Crystal & Symmetry & Case & experimental value & Theory & Remark & Result \\
\hline
SrPd2In & P63/mmc & - & - & DFT (r2SCAN) & - & unit-cell parameter a 4.619 Å; lattice parameter c 10.28 Å; calculated density 7.263 g cm⁻³; mean nearest-neighbour distance 2.815 Å; smallest first-neighbour distance of strontium 3.102 Å; longest Sr–neighbour distance in the first coordination sphere 3.703 Å \\
W2IrRu & Cmmm & - & - & DFT (PBEsol) & - & ΔE$_f$ -0.1 eV/atom \\
MoWB & Cmcm & same cell size and shape as NbWB & - & r2SCAN+SOC & - & theoretical band gap 0.0 eV \\
aluminum monotelluride & P6$_3$/mmc & - & - & rev-vdW-DF2 & - & average volume per atom 25 Å^3/atom \\
Sr4Se2BrCl3 & Cm & - & - & DFT (r2SCAN) & - & ΔE$_f$ -2.6 eV/atom \\
CoPtCu10 & C2/m & at 6 GPa & - & hybrid DFT (HSE06) & - & theoretical band gap 0.0 eV \\
ZrHfNb$_2$N$_4$ & P3m1 & - & - & DFT (PBEsol) & - & frequency of the lowest Γ-point optical mode (negative values denote imaginary frequencies) 101.3 cm^-1; phonon-induced electrical resistivity parallel to the basal plane at 300 K 65.10 μΩ·cm; ρ$_{ph}$(300 K) along c 39.29 μΩ·cm; electron-phonon coupling constant λ 0.556; average distance an electron travels between collisions at 300 K 4.236 nm \\
YPdAg$_4$ & F$\bar{4}$3m & - & - & BLYP & - & DOS within ~0.2 eV of E$_F$ 0.678 states/eV per atom \\
B2 CoFe & Pm$\bar{3}$m & -1% biaxial strain parallel to (111) & unstrained CoFe (ordered CsCl type, Pm-3m): saturation moment per atom = 2.5 μB (298 K, atomically ordered, approximate value) & LAK & - & magnetic moment 2.4 μ_B/atom \\
Mg$_2$AlNbO$_6$ & Fm$\bar{3}$m & - & - & evGW0@r2SCAN & - & optical transition energy (median) 9.228 eV \\
Sr2CaAg & P4mm & - & - & DFT (PBEsol) & - & bulk elastic modulus 20 GPa \\
MgCdSi$_2$As$_4$ & I$\bar{4}$ & - & - & DFT (r2SCAN) & - & average volume per atom 24 Å^3/atom \\
ZnCd$_3$Te$_4$ & P$\bar{4}$3m & - & - & PET-OMat-S+D3(BJ) (machine-learned potential) & - & lattice thermal conductivity (κ$_{xx}$ + κ$_{yy}$ + κ$_{zz}$)/3 at 300 K 3.884 W/m-K; mean phonon thermal conductivity κ$_{ph}$ at 300 K, excluding phonon-isotope scattering 3.951 W/m-K \\
Mo$_4$CuAl$_3$ & P3m1 & - & - & r2SCAN+SOC & - & ΔE$_f$ 0.1 eV/atom \\
Ba3SrZn2Bi2Sb2 & Pm & - & - & PET-OMat-S (machine-learned potential) & - & ΔE$_f$ -0.8 eV/atom \\
Lu$_3$C$_2$ & P$\bar{3}$m1 & - & - & PET-MAD-S 1.6 (machine-learned potential) & without LO-TO splitting & highest Γ-point phonon frequency 496 cm^-1 \\
B2 iron monosilicide & - & +1% biaxial strain parallel to (110) & unstrained FeSi (cubic B20, P213): highest zone-centre phonon = 436 cm⁻¹ (Raman scattering) & DFT (PBEsol) & without LO-TO splitting & highest Γ-point phonon frequency 339 cm^-1 \\
cotunnite-type lead fluoride & - & - & PbF2 (fluorite, Fm-3m): transverse speed of sound = 1.717 km/s (single crystal, 300 K, Hill average of single-crystal constants, ultrasonic pulse); PbF2 (β, Fm-3m): Debye temperature = 218 K & DFT (r2SCAN) & - & polycrystalline transverse sound velocity 1.424 km s⁻¹; Debye temperature Θ$_D$ from the average sound velocity 189.8 K \\
scheelite-type calcium molybdate & - & +0.5% biaxial strain parallel to (110) & - & MACE-MPA-0 (machine-learned potential) & - & strain energy 0.247 meV per atom; avg. in-plane stress (+ = tension) 0.572 GPa \\
magnesium oxide & Cmc2$_1$ & - & MgO (magnesiowustite): bulk modulus = 160 GPa (isothermal) & DFT (PBEsol) & - & bulk elastic modulus 114 GPa \\
CrB-type yttrium monosilicide & - & uniaxial strain ε = -4.5% along [010] & - & hybrid DFT (HSE06) & - & frequency of the lowest Γ-point optical mode (negative values denote imaginary frequencies) 161.9 cm^-1 \\
GeSiC & Imm2 & uniaxial strain ε = +1.5% along [100] & - & HSE12 & - & theoretical band gap 0.7 eV \\
AsAt$_3$ & R$\bar{3}$ & at 1.5 GPa & - & DFT-LDA & without LO-TO splitting & highest Γ-point phonon frequency 190 cm^-1 \\
wurtzite BAs & P63mc & +1% biaxial strain in the (10-10) plane, other dimensions held & - & PET-OMat-S (machine-learned potential) & - & strain energy 2.903 meV per atom; avg. in-plane stress (+ = tension) 3.243 GPa \\